Calculated properties

Compound, Space group, Case, measured, Theory, Remark, Mean atomic volume [Å3/atom]
cubic AsB, F-43m, -, volume 13.63 Å³/atom (diffraction), DFT-LDA, -, 13.3
chalcopyrite CuInSe2, I-42d, -, volume 24.29 Å³/atom (diffraction), PET-OMat-S (machine-learned potential), -, 25.4
monoclinic H2SeSi, Cm, -, -, SCAN+rVV10, doubtful: it relaxed to a cell whose proportions differ from the given one's by over 8%, 20.2
Au2CdSiTe4, I-42m, -, -, PET-OMat-S (machine-learned potential), -, 31.9
orthorhombic AuIn6Pd3Pt2, Immm, -, -, HSE06 hybrid DFT, -, 17.9
antifluorite Na2Se, -, -, volume 26.31 Å³/atom (diffraction), AM05, -, 26.7
orthorhombic ordered Ga0.4Al0.6P0.8As0.2, Imm2, ε_biax = +2.4% in the (010) plane, -, DFT (PBEsol), -, 21.5
trigonal BaO8V2Zr, P-3m1, -, -, DFT (PBEsol), -, 16.5
tetragonal Ga2SnTe, I-42d, -, -, DFT (PBEsol), -, 29.6
tetragonal BeMg3Se4, I-42m, -, -, PET-MAD-S 1.6 (machine-learned potential), -, 23.8
trigonal CaGaOP, P3m1, -, -, PBEsol+D3, -, 17.6
tetragonal GeMn2PrSi, I4mm, -, -, SevenNet-0 (machine-learned potential), -, 17.3
tetragonal Na2Te, P4/nmm, -, Na2Te (Fm-3m): volume 32.60 Å³/atom (diffraction), WC, -, 29.5
trigonal BaO6SW, P3, -, -, SevenNet-0 (machine-learned potential), doubtful: it relaxed to a cell whose proportions differ from the given one's by over 8%, 16.3
monoclinic O3Sn2, C2/m, -, -, HSE06+D3(BJ), -, 15.1
Hg2ZnSe2Te, I-4m2, -, -, Stillinger-Weber (force field), -, 27.8
cubic H4Si, I-43m, -, -, DFT-LDA, -, 10.7
orthorhombic CuHfIr, Cmcm, ε_biax = -0.75% in the (010) plane, -, PET-MAD-S 1.6 (machine-learned potential), -, 15.9
hexagonal O3SrZr, P63/mmc, -, O3SrZr (Pnma): volume 13.79 Å³/atom (diffraction), rigid-ion Morse (force field), -, 15.2
Al3N2Sb, P3m1, -, -, DFT-LDA, -, 14.8
M-type LuTaO4, C2/c, -, LuTaO4 (P2/c): volume 11.92 Å³/atom (diffraction), DFT (PBEsol), -, 11.7
BeCu2Cl4, I-42m, at 16 GPa, -, r2SCAN meta-GGA, -, 15.4
orthorhombic ordered Ba0.75Ca0.25O, Cmmm, -, -, PBEsol+D3(BJ), -, 18.6
hexagonal BrF2Na, P63/mmc, -, -, DFT-LDA, -, 16.8